At the MACE-MPA-0 (machine-learned potential) level, cubic VRuIrGa in #216 (remark: without LO-TO splitting) shows a highest Γ-point phonon frequency of 224 cm-1.
At the BEEF-vdW level, tetragonal Pd$_{2}$AgCu$_{3}$ in #123 shows a V/N of 14.5 Å3/atom.
At the PBE0 level, anatase TiO2 in I41/amd shows a V/N of 11.3 Å3/atom. In the lab, it shows a volume of 11.35 Å³/atom (298 K, diffraction).
According to r2SCAN, tetragonal Ba$_{2}$MnZn$_{2}$As$_{2}$O$_{2}$ in #139 (biaxially strained by +1% in the (001) plane) has an a-axis lattice constant of 4.265 Å, a unit cell dimension c of 19.30 Å, a D$_{calc}$ of 6.077 g cm⁻³, a mean distance to the closest neighbouring atom of 2.471 Å, a d$_{min}$(Mn–first shell) of 2.132 Å and a largest Mn–ligand distance in the first coordination shell of 2.132 Å. In experiments on unstrained Ba2MnZn2As2O2 (I4/mmm), a = 4.234 Å.
At the PBEsol level, hexagonal Hf$_{2}$GaP in #194 shows a formation energy from the elements of -0.88 eV atom⁻¹.
According to GW (G₀W₀@r2SCAN), tetragonal copper zinc tin sulphide in #82 has a computed lowest direct band-gap energy E$_{dir}$ of 0.853 eV.
According to PET-OMat-S (machine-learned potential), B3 beryllium monosulfide has an isotropic average of the lattice thermal conductivity tensor at 300 K of 161.3 W/mK and an average lattice thermal conductivity of the isotopically pure crystal at 300 K of 174.3 W/mK.
According to LDA, tetragonal Ca$_{3}$Hg$_{2}$Ga in #123 has a computed band gap of 0.00 eV.
At the PBEsol level, tetragonal CrMn$_{2}$Pt in #123 (remark: doubtful) shows an incompressibility of 183 GPa.
At the PET-MAD-S 1.6+D3(BJ) (machine-learned potential) level, rhombohedral ordered Sc$_{0.5}$In$_{0.5}$N in #160 (biaxially strained by -1% in the (0001) plane) shows a strain energy per atom of 2.489 meV atom⁻¹ and a ⟨σ$_{∥}$⟩ (tension positive) of -2.751 GPa.
According to PET-OMat-S (machine-learned potential), orthorhombic Zn$_{2}$CuAl in #65 has a V/N of 14.4 Å3/atom.
At the r2SCAN level, monoclinic ordered Al$_{0.25}$Ga$_{0.75}$P$_{0.5}$Sb$_{0.5}$ in #5 shows a CBM effective mass of 0.16 m₀.
At the PBEsol level, tetragonal MgAs$_{2}$ in #98 (under 3 GPa pressure) (remark: without LO-TO splitting) shows a highest Γ-point phonon frequency of 335 cm-1.
At the PBEsol level, hexagonal RbY$_{2}$TlS$_{4}$ in #187 (same cell size and shape as RbY$_{2}$TlSe$_{4}$) shows a computed lowest direct band-gap energy E$_{dir}$ of 2.693 eV.
According to PBEsol, orthorhombic ordered Zr$_{3.5}$Ti$_{0.5}$CN in #44 has a longitudinal sound velocity v$_{l}$ (polycrystalline) of 6.827 km s⁻¹, a shear sound speed (polycrystalline) of 3.812 km s⁻¹ and a Debye temperature from elastic constants of 504.4 K.
At the PBEsol+DMFT level, trigonal Fe$_{7}$Al$_{2}$ in #164 (under 9 GPa pressure) shows a computed band gap of 0.00 eV.
According to r2SCAN, In4GaPAs4 in R3m (+1.5% biaxial strain in the (0001) plane) has a computed lowest direct band-gap energy E$_{dir}$ of 0.163 eV.
At the PBEsol level, Bi2Te3 in R-3c (remark: doubtful) shows a static dielectric constant κ of 75.0. Experimentally, Bi2Te3 (R-3m) has a static permittivity of 290 (single crystal, in the basal plane, 15 K, far-infrared reflectivity).
According to HISS, tetragonal Au$_{2}$AgZn in #123 (under 6 GPa pressure) has an electronic density of states near the Fermi level (within about 0.2 eV) of 0.225 states/eV per atom and a ⟨v$_{F}$⟩ of 12.81 10⁵ m/s.
At the HSE06 level, tetragonal WMn$_{2}$Pt in #123 shows a computed band gap of 0.00 eV.
At the r2SCAN+D3(BJ) level, orthorhombic NiNO$_{2}$F$_{6}$ in #65 (under 1.5 GPa pressure) shows a V/N of 10.9 Å3/atom.
According to HSE06, trigonal ordered Mg$_{0.125}$Cd$_{0.25}$Zn$_{0.625}$O in #156 has a computed lowest direct band-gap energy E$_{dir}$ of 1.827 eV.
According to r2SCAN, tetragonal La$_{4}$In$_{2}$O in #139 has an electronic density of states near the Fermi level (within about 0.2 eV) of 0.592 states/eV per atom.
At the r2SCAN+D4 level, hexagonal BaZnSi in #194 shows a computed band gap of 0.00 eV.